SrFe2P2 (I4/mmm): calculated and measured properties

Lattice constant c: calculated: DFT (PBEsol) 11.07 Å | lab: 11.612 Å (crystal structure determination)
Lattice constant a: calculated: DFT (PBEsol) 3.779 Å | lab: 3.825 Å (crystal structure determination)
Band gap: calculated: DFT-LDA 0.00 eV; DFT (PBE) 0.00 eV; rSCAN 0.00 eV; r²SCAN+rVV10 0.00 eV; PBEsol+DMFT 0.00 eV; PBEsol+SOC 0.00 eV; DFT (r2SCAN) 0.00 eV; hybrid DFT (HSE06) 0.00 eV; MS2 0.00 eV; PW91 0.00 eV; DFT (PBEsol) 0.00 eV | lab: 0 eV (a metal, no gap)